First-principles data

Formula & Space group & Case & Method & Result & experimental value \\
\hline
MgCr₂Te₄ & Fd-3m, #227 & at 5 gigapascals & GGA-PBE & Hill-averaged Poisson ratio 0.391; longitudinal sound speed in the polycrystalline material 3.988 km/s; transverse wave speed c_T in a polycrystalline solid 1.688 km/s; θ_D from elastic constants 192.1 K & - \\
ZrSiO₄ & F-43m, #216 & - & WC & Hill-averaged Poisson ratio 0.411; longitudinal sound speed in the polycrystalline material 7.815 km/s; transverse wave speed c_T in a polycrystalline solid 3.035 km/s; θ_D from elastic constants 358.4 K & ZrSiO4 (metamict zircon): transverse speed of sound 4.086 km/s (298 K, metamict, Hill average of single-crystal constants, ultrasonic pulse); ZrSiO4 (phase not stated): Poisson's ratio 0.25 (298 K); ZrSiO4 (zircon, I41/amd): Debye temperature 725 K (from elastic constants set iii); ZrSiO4 (zircon, metamict): longitudinal speed of sound 8.308 km/s (single crystal, 298 K, metamict (radiation-damaged), Hill average from single-crystal elastic constants, ultrasonic pulse) \\
Hf₃NbN₄ & Pm-3m, #221 & at the lattice parameters of Ti₃NbN₄ & GGA-PBE & Hill-averaged Poisson ratio 0.310; longitudinal sound speed in the polycrystalline material 7.392 km/s; transverse wave speed c_T in a polycrystalline solid 3.881 km/s; θ_D from elastic constants 601.2 K & - \\
rocksalt SnSb & Fm-3m, #225 & - & GGA-PBE & Hill-averaged Poisson ratio 0.273; longitudinal sound speed in the polycrystalline material 3.582 km/s; transverse wave speed c_T in a polycrystalline solid 2.003 km/s; θ_D from elastic constants 213.2 K & SnSb (rhombohedral, incommensurately modulated superlattice, R-3m): Debye temperature 208 K (calorimetric, specific heat) \\
body-centered cubic Li & - & starting from a body-centered cubic lattice & r²SCAN & Hill-averaged Poisson ratio 0.353 & Poisson's ratio 0.362 (bcc, 298 K, annealed) \\
Cs₄SeS₄ & P-43m, #215 & - & PBEsol+D3(BJ) & Hill-averaged Poisson ratio 0.318; longitudinal sound speed in the polycrystalline material 2.838 km/s; transverse wave speed c_T in a polycrystalline solid 1.467 km/s; θ_D from elastic constants 149.7 K & - \\
ScRh & Pm-3m, #221 & at the lattice parameters of YRh & GGA-PBEsol & Hill-averaged Poisson ratio 0.282; longitudinal sound speed in the polycrystalline material 4.098 km/s; transverse wave speed c_T in a polycrystalline solid 2.256 km/s; θ_D from elastic constants 279.0 K & unstrained ScRh (CsCl type, Pm-3m): Debye temperature 409 K (calorimetric, extrapolated to 0 K) \\
Ga₃BAs₄ & P-43m, #215 & - & RPBE & Hill-averaged Poisson ratio 0.210; Vickers hardness (empirical model) 7.267 GPa; longitudinal sound speed in the polycrystalline material 5.119 km/s; transverse wave speed c_T in a polycrystalline solid 3.101 km/s; θ_D from elastic constants 366.6 K & - \\
Ti₃Ag & Pm-3m, #221 & - & GGA-PBE & Hill-averaged Poisson ratio 0.418; longitudinal sound speed in the polycrystalline material 4.895 km/s; transverse wave speed c_T in a polycrystalline solid 1.836 km/s; θ_D from elastic constants 240.4 K & - \\
cubic CsPbF3 & Pm-3m & - & GGA-PBEsol & Hill-averaged Poisson ratio 0.327; longitudinal sound speed in the polycrystalline material 3.385 km/s; transverse wave speed c_T in a polycrystalline solid 1.715 km/s; θ_D from elastic constants 203.6 K & - \\
antiperovskite Cr₃GaN & Pm-3m, #221 & - & GGA-PBEsol & Hill-averaged Poisson ratio 0.296; longitudinal sound speed in the polycrystalline material 7.597 km/s; transverse wave speed c_T in a polycrystalline solid 4.087 km/s; θ_D from elastic constants 615.0 K & - \\
AuAg₃ & Pm-3m, #221 & at the lattice parameters of AuZn₃ & GGA-PBEsol & Hill-averaged Poisson ratio 0.387; longitudinal sound speed in the polycrystalline material 4.886 km/s; transverse wave speed c_T in a polycrystalline solid 2.097 km/s; θ_D from elastic constants 288.6 K & - \\
3C-SiC & F-43m & - & LDA & Hill-averaged Poisson ratio 0.161; Vickers hardness (empirical model) 30.30 GPa; longitudinal sound speed in the polycrystalline material 12.26 km/s; transverse wave speed c_T in a polycrystalline solid 7.792 km/s; θ_D from elastic constants 1181 K & Poisson's ratio 0.14 (3C (β)), Vickers hardness 26 GPa (β), longitudinal speed of sound 11.2 km/s (cubic), Debye temperature 1200 K (3C, 300 K); SiC (phase not stated): transverse speed of sound 7.27 km/s (approximate) \\
Ga4SbP3 & P-43m & on the lattice of Al4SbP3 & GGA-PBEsol & Hill-averaged Poisson ratio 0.232; longitudinal sound speed in the polycrystalline material 5.288 km/s; transverse wave speed c_T in a polycrystalline solid 3.122 km/s; θ_D from elastic constants 365.5 K & - \\
BaTaO₃ & Pm-3m, #221 & - & GGA-PBE & Hill-averaged Poisson ratio 0.279; longitudinal sound speed in the polycrystalline material 5.886 km/s; transverse wave speed c_T in a polycrystalline solid 3.260 km/s; θ_D from elastic constants 449.1 K & - \\
TiSiO4 & F-43m & on the lattice of SnSiO4 & GGA-PBEsol & Hill-averaged Poisson ratio 0.326; longitudinal sound speed in the polycrystalline material 8.436 km/s; transverse wave speed c_T in a polycrystalline solid 4.284 km/s; θ_D from elastic constants 507.0 K & - \\